Simulation summary

GGA-PBEsol predicts that a (11-20)-oriented slab of tantalum(IV) carbide (slab thickness of about 8 Å) has a calculated bandgap energy of 0.0 eV. HSE06@PBE gives a 2H-aluminium nitride(10-10) slab (thickness t = 5.4 Å) a calculated bandgap energy of 3.8 eV. Experimentally, bulk AlN (2H, P63mc) has a band gap of 6.2 eV (300 K). HSE06@PBE predicts that the (001) surface of GeSiO4 in P21 (7.0 Å film) has a calculated bandgap energy of 4.9 eV. GGA-PBEsol gives the (111) surface of Cs2SeBr6 in Fm-3m (18.5 Å film) a calculated bandgap energy of 1.9 eV. GGA-PBEsol gives In<sub>2</sub>AsSb in Cm a calculated bandgap energy of 0.0 eV. Measurements on InAs0.50Sb0.50 (alloy, zinc blende, F-43m) find a band gap of 0.11 eV (film, 5 K, magneto-infrared transmission). GGA-PBEsol gives a (001)-oriented surface of austenite (elemental iron) (thickness t = 7.0 Å) (remark: not the ground state) a calculated bandgap energy of 0.0 eV. Experiment gives bulk Fe (gamma, Fm-3m) a band gap of 0 eV (metallic, no gap). HSE06@PBE gives a Ge<sub>2</sub>N<sub>2</sub>O(110) slab in Imm2 (thickness t = 11.8 Å) a calculated bandgap energy of 2.9 eV. r²SCAN predicts that SiGeC<sub>2</sub> in P-4m2 has a calculated bandgap energy of 1.8 eV. GGA-PBE predicts that CuInW2O8 in C2/c has a calculated bandgap energy of 0.7 eV. HSE06+D3(BJ)-ATM predicts that InGaAsBi in R3m has a calculated bandgap energy of 0.0 eV. r²SCAN predicts that a L12 VIr<sub>3</sub>(111) slab (thickness t = 4.4 Å) has a calculated bandgap energy of 0.0 eV. GGA-PBE predicts that a W<sub>3</sub>Mo<sub>4</sub>(001) slab in C2/m (thickness t = 5.2 Å) has a calculated bandgap energy of 0.0 eV.